{"formula": "intermetallic Au₃SnBi₂", "sg": "I4/mmm", "xc": "DFT-PBEsol", "remark": "without LO-TO splitting", "ω_max(Γ) [1/cm]": 122}
{"formula": "CN", "sg": "Pnnm", "case": "-0.5% strain applied along the [010] axis", "xc": "MACE-MPA-0+D3(BJ) (machine-learned potential)", "remark": "without LO-TO splitting", "ω_max(Γ) [1/cm]": 1176, "observed": "unstrained CN (Pbca): highest zone-centre phonon 2340 cm⁻¹ (20 K, Raman spectroscopy)"}
{"formula": "ordered Sn₀.₅Ge₀.₅P", "sg": "I4̄2d", "xc": "DFT (LDA)", "remark": "without LO-TO splitting", "ω_max(Γ) [1/cm]": 347}
{"formula": "calcium iron oxide Ca₂FeO₃", "sg": "Immm", "case": "at the lattice parameters of Sr₂FeO₃", "xc": "DFT-r2SCAN", "remark": "doubtful; without LO-TO splitting", "ω_max(Γ) [1/cm]": 533}
{"formula": "wurtzite CdO", "xc": "AM05", "remark": "without LO-TO splitting", "ω_max(Γ) [1/cm]": 432, "observed": "CdO (rocksalt, Fm-3m): highest zone-centre phonon 262 cm⁻¹ (infrared measurements)"}
{"formula": "scandium gallium aluminum nitride ScGaAlN₃", "sg": "P3m1", "case": "-0.5% strain applied along the [11̄00] axis", "xc": "DFT-r2SCAN", "remark": "without LO-TO splitting", "ω_max(Γ) [1/cm]": 728}
{"formula": "B₃N₂P", "sg": "C222", "xc": "DFT-r2SCAN", "remark": "without LO-TO splitting", "ω_max(Γ) [1/cm]": 1121}
{"formula": "Gd2AsO2", "sg": "I4/mmm", "xc": "DFT-r2SCAN", "remark": "without LO-TO splitting", "ω_max(Γ) [1/cm]": 539}
{"formula": "P₃O₄Br", "sg": "P4/mmm", "xc": "PBEsol+D3", "remark": "without LO-TO splitting", "ω_max(Γ) [1/cm]": 592}
{"formula": "Ta2WMo", "sg": "P4mm", "xc": "EAM (force field)", "remark": "without LO-TO splitting", "ω_max(Γ) [1/cm]": 192}
{"formula": "TiZrInGa", "sg": "P4mm", "xc": "SevenNet-l3i5 (machine-learned potential)", "remark": "doubtful: it relaxed to a cell whose proportions differ from the given one's by over 8%; without LO-TO splitting", "ω_max(Γ) [1/cm]": 195}
{"formula": "intermetallic HfPtAg₂", "sg": "I4/mmm", "xc": "DFT-HSE06", "remark": "without LO-TO splitting", "ω_max(Γ) [1/cm]": 171}
{"formula": "Heusler Co2MnSb", "sg": "Fm-3m", "case": "at 3 GPa", "xc": "DFT-PBEsol", "remark": "without LO-TO splitting", "ω_max(Γ) [1/cm]": 248}
{"formula": "A15 V₃Pt", "case": "+2.4% (001) biaxial strain", "xc": "DFT-r2SCAN", "remark": "without LO-TO splitting", "ω_max(Γ) [1/cm]": 272}
{"formula": "intermetallic Ca₂Mg₃Pd₂", "sg": "C2/m", "case": "-1% (001) biaxial strain", "xc": "DFT-PBEsol", "remark": "without LO-TO splitting", "ω_max(Γ) [1/cm]": 272}
{"formula": "zinc molybdenum nitride ZnMoN₂", "sg": "P6₃mc", "case": "+1% (101̄0) biaxial strain", "xc": "DFT-r2SCAN", "remark": "without LO-TO splitting", "ω_max(Γ) [1/cm]": 842}
{"formula": "CaCuTeF", "sg": "P4/nmm", "case": "-1.5% (001) biaxial strain", "xc": "DFT-r2SCAN", "remark": "without LO-TO splitting", "ω_max(Γ) [1/cm]": 303}
{"formula": "In₃AlNP₃", "sg": "Cm", "case": "+3.6% [001]/[010] shear strain", "xc": "DFT-r2SCAN", "remark": "without LO-TO splitting", "ω_max(Γ) [1/cm]": 494}
{"formula": "vanadium iridium carbide V₂IrC", "sg": "R3m", "case": "-0.5% strain applied along the [112̄0] axis", "xc": "DFT-HSE06", "remark": "without LO-TO splitting", "ω_max(Γ) [1/cm]": 762}
{"formula": "sodium lithium zirconium selenide NaLiZrSe₃", "sg": "C2/m", "case": "+0.8% (001) biaxial strain", "xc": "DFT-PBEsol", "remark": "without LO-TO splitting", "ω_max(Γ) [1/cm]": 274}
{"formula": "Mg₃BN₃", "sg": "P4/mmm", "case": "+2.4% strain applied along the [110] axis", "xc": "DFT-r2SCAN", "remark": "without LO-TO splitting", "ω_max(Γ) [1/cm]": 1773}
{"formula": "cadmium aluminum bismuth telluride CdAlBiTe", "sg": "R3m", "xc": "PET-OMAD-S (machine-learned potential)", "remark": "without LO-TO splitting", "ω_max(Γ) [1/cm]": 288}
{"formula": "intermetallic ScPdIn₂", "sg": "P4/mmm", "xc": "PET-MAD-S 1.6 (machine-learned potential)", "remark": "without LO-TO splitting", "ω_max(Γ) [1/cm]": 187}
{"formula": "lutetium yttrium gallium nitride Lu₂Y₂GaN₅", "sg": "R3̄m", "case": "at the lattice parameters of Lu₂In₂GaN₅", "xc": "DFT-r2SCAN", "remark": "without LO-TO splitting", "ω_max(Γ) [1/cm]": 644}